How well do first-principles methods describe ZrMnSi2 (Immm)?

### Volume
| source | value | notes |
|---|---|---|
| r²SCAN | 14.82 Å³/atom | calculated |
| GGA-PBEsol | 14.18 Å³/atom | calculated |
| GGA-PBE | 14.62 Å³/atom | calculated |
| measured | 14.72 Å³/atom | diffraction |